Compound	Space group	Case	Method	Remark	Result	measured
YTaN2O	Pnma	(100) surface, 5.7 Å film	HSE06 hybrid DFT	-	average distance from each atom to its closest neighbor 1.982 Å; height difference between the highest and lowest nuclei in the film 4.689 Å; closest atom–atom distance 1.882 Å	-
Br2ClIn	No. 1	sheet, 2-layer	r2SCAN+D3(BJ)	-	ionization potential (IP) 7.73 eV	-
AuInZr	No. 186	(11-20) facet, slab thickness = 6.9 Å	HSE06 hybrid DFT	-	density of electronic states g(E) within roughly 0.2 eV on either side of the Fermi level 0.671 states/eV per atom	-
Au2BrI	-	sheet	GGA-PBEsol	doubtful	ionization potential (IP) 4.71 eV	-
As2CaMn2	No. 164	-	r2SCAN meta-GGA	-	length of lattice vector a 4.225 Å; cell length c 6.968 Å	a = 4.239, c = 7.027 Å (X-ray diffraction)
CoNiSi3Ta	No. 160	(11-20) facet, slab thickness = 9.6 Å	DFT-LDA	-	electron work function 4.78 eV	-
AsNb3P3Ta	No. 8	neutral antisite arsenic on the niobium sublattice (site 1 of 6), 32-atom supercell, referenced to the pure elements	r2SCAN+SOC	-	E_form 4.85 eV	-
zinc-blende BeSe	F-43m	Bi substituting for Se, 1 in 27	PET-OMat-S (machine-learned potential)	-	energy of substitution 4.03 eV	-
PbS2Ta	No. 63	-	r2SCAN meta-GGA	-	density of electronic states g(E) within roughly 0.4 eV on either side of the Fermi level 0.341 states/eV per atom	-
AgSScSe2Sr	No. 63	-	PET-OMat-S (machine-learned potential)	-	elastic Debye temperature θ_D 265.2 K	-
NiPdSn2	No. 164	-	GGA-PBEsol	-	bulk modulus B 125 GPa	-
tetragonal dimagnesium cobalt pentahydride	-	neutral hydrogen vacancy defect (site 2 of 2), supercell of 32 atoms	r2SCAN+SOC	-	net μ_spin per cell 0.999 Bohr magnetons; largest atomic spin magnetic moment 0.508 Bohr magnetons; magnitude of the largest atomic orbital magnetic moment 0.035 Bohr magnetons	-
La8IrRuZn6	Cmmm	-	PET-OMat-S (machine-learned potential)	-	V/N 25.7 Å^3/atom	-
ZrTiNbN3	I4mm	(110) surface, 6.6 Å film	r2SCAN meta-GGA	-	density of electronic states g(E) within roughly 0.2 eV on either side of the Fermi level 0.401 states/eV per atom	-
AlPdRhZn	No. 99	(110) facet, slab thickness = 4.3 Å	HSE12s	doubtful: it includes the strain energy of another functional's geometry	E_surf 1.70 J m⁻²	-
cubic perovskite strontium ferrate(IV)	-	zirconium-for-strontium substitution, dopant: Zr, 12.5%	r2SCAN meta-GGA	doubtful: the result may have an error that comes from the set-up or the analysis	avg. dopant–NN distance (12 neighbors) 2.560 Å	-